crystal & symmetry & case & expt. & method & remark & computed E$_g$^dir [eV] \\
\hline
BaMnO$_3$ (barium manganite) & P6$_3$mc & geometry optimized at the r²SCAN+U level & - & r²SCAN0 & - & 4.92 \\
alpha-manganese sulfate & - & - & - & LAK & - & 4.13 \\
rock-salt NaCl & Fm-3m & on the r2SCAN structure & band gap = 8.7 eV (single crystal, direct) & evGW0 & - & 8.99 \\
geikielite (magnesium titanate) & R-3 & r2SCAN-optimized structure & band gap = 3.7 eV (geikielite) & CAM-B3LYP & - & 8.52 \\
orthorhombic yttrium orthoaluminate & - & - & - & r²SCANh & - & 7.19 \\
monoclinic potassium lutetium tungstate & - & - & - & HSE06 & - & 5.18 \\
CdSb (cadmium antimonide) & Pbca & lattice parameters and atomic positions from r2SCAN+rVV10 & - & QSGW with the vertex & - & 0.71 \\
Ni$_3$TeO$_6$ (nickel orthotellurate) & R3 & - & optical gap = 2.6 eV (roughly, the onset of strong interband transitions, at 4.2 and 300 K, from optical transmittance, on a single crystal) & HSE06+D3 & D3 may have made this false & 3.70 \\